First-principles data

Q: What does r2SCAN+U give for BaPbFe4O8 (P312, #149)?
A: The density is 5.21 g/cm³.

Q: What does DFT (r2SCAN) give for La8Ni2Sb5 (P1)?
A: The density is 6.63 g/cm³, the cohesive energy is 4.63 eV/atom and the states at Fermi level is 0.67 per eV per atom.

Task: estimate the hybrid DFT (HSE06) result for CuScS2 (P3m1, #156).
Answer: volume 18.4 Å³ per atom
When CuScS2 (P3m1) is measured, the volume is 18.40 Å³/atom (diffraction).

Task: estimate the DFT (r2SCAN) result for La(AsF6)F2 (C2/c, #15).
Answer: net moment 0.00 μB per atom

Task: estimate the HSE06 with spin-orbit coupling result for sodium aurate (C2/m, #12).
Answer: excess of the least direct gap over the band gap by HSE06 with spin-orbit coupling 0.41 eV and narrowing of HSE06's band gap by spin-orbit coupling -0.06 eV

Q: What does DFT (r2SCAN) give for LiAlH4 (P3121)?
A: The shear modulus is 3.7 GPa and the Young's modulus is 10 GPa.

Q: What does r2SCAN+rVV10 give for Li3Y2As2P (R-3m, #166)?
A: The net moment is 0.00 μB per atom.

Q: What does DFT (r2SCAN) give for uranium borocarbide (Pnma, #62)?
A: The energy of formation is -0.50 eV per atom.

Task: estimate the r2SCAN+rVV10 result for CsCd2Se3 (C2).
Answer: mass that the first step takes up as O2 6.9 %

Q: What does r2SCAN+rVV10 give for RbSmS2 (R-3m, #166)?
A: The volume is 28.3 Å³ per atom.
In the lab, it shows a volume of 28.34 Å³/atom (293 K, diffraction).

Q: What does DFT-PBE give for CaFeSi2O6 (C2/c, #15)?
A: The largest atomic moment is 3.41 μB, the magnetisation is 0.00 T and the lead of parallel spins over the best other order is -3 meV per magnetic atom.

Q: What does DFT (r2SCAN) give for VMo2N3 (P63mc, #186)?
A: The energy of formation is -0.79 eV per atom.

Q: What does r2SCAN+U give for Ti8O11 (C2/m, #12)?
A: The density is 4.38 g/cm³.

Q: What does r2SCAN+rVV10 give for Na2PdS2 (Cmc21)?
A: The density is 3.67 g/cm³ and the cohesive energy is 3.56 eV/atom.

Task: estimate the DFT (r2SCAN) result for tristrontium tungstate (Fm-3m, #225).
Answer: volume 15.3 Å³ per atom

Q: What does r2SCAN+U give for Ga3MoO6 (Cm, #8)?
A: The density is 5.92 g/cm³ and the energy above competing phases is 5 meV/atom.